Formula	Space group	Theory	Bulk modulus [GPa]	experiment
rhombohedral RbSbTe2	R-3m	r2SCAN+rVV10	30	-
tetragonal Co3Pt7	P4/mmm	r2SCAN+rVV10	258	-
Rh36IrSn23	R3	PBEsol	167	-
hexagonal RaCu	P63/mmc	r2SCAN+rVV10	17	-
trigonal PtAu2	P-3m1	r2SCAN+rVV10	205	-
monoclinic Fe4Rh3	C2/m	r2SCAN	200	-
monoclinic Na4CoO3	Cc	r2SCAN+U	52	-
rhombohedral CuGePS	R3m	r2SCAN	87	-
CsPdAs	P21/c	r2SCAN	27	-
Rh3TlPbSe2	R-3m	r2SCAN+rVV10	104	-
hexagonal PaZr2	P-6m2	r2SCAN+rVV10	94	-
La5Au2	C2/c	r2SCAN	37	-
LaMg2Ag4	I4/mmm	r2SCAN	70	-
monoclinic CuTa2Te4	P21/m	r2SCAN+rVV10	68	-
Y4Co4Ga	C2/m	r2SCAN+rVV10	83	-
Nowotny–Juza lithium zinc nitride	-	r2SCAN+rVV10	132	-
monoclinic Li3Ti2V3O10	C2/m	r2SCAN+U	101	-
monoclinic MnTh4O4Se5	C2/m	r2SCAN	54	-
GeAs2Te4	R-3m	r2SCAN+D4	37	-
trigonal UZr2N3	P-3m1	r2SCAN	235	-
tetragonal Mg2Ir5GeB2	P4/mbm	r2SCAN	245	-
cubic La3YO6	Ia-3	r2SCAN+rVV10	126	-
cubic Nb3Ni3C	Fd-3m	r2SCAN	219	-
orthorhombic La4Pt2Bi	Cmcm	r2SCAN	58	-
tetragonal TlDyTe4	P4/nbm	r2SCAN+rVV10	37	-
hexagonal GaHf3N2	P63/mmc	r2SCAN+rVV10	202	-
monoclinic arsenic monosulfide	C2/c	r2SCAN	7	bulk modulus = 10.9 GPa (single crystal, high-pressure single-crystal X-ray diffraction)
orthorhombic Ni8Zn	Immm	r2SCAN+rVV10	212	-
cubic MgNbFe4	F-43m	PBEsol	187	-
CuIn3Sb2Te2	P-4m2	r2SCAN+rVV10	49	-
tetragonal FeNi12Si3	P4/mmm	r2SCAN	232	-
BiTeSe3	P1	r2SCAN+rVV10	21	-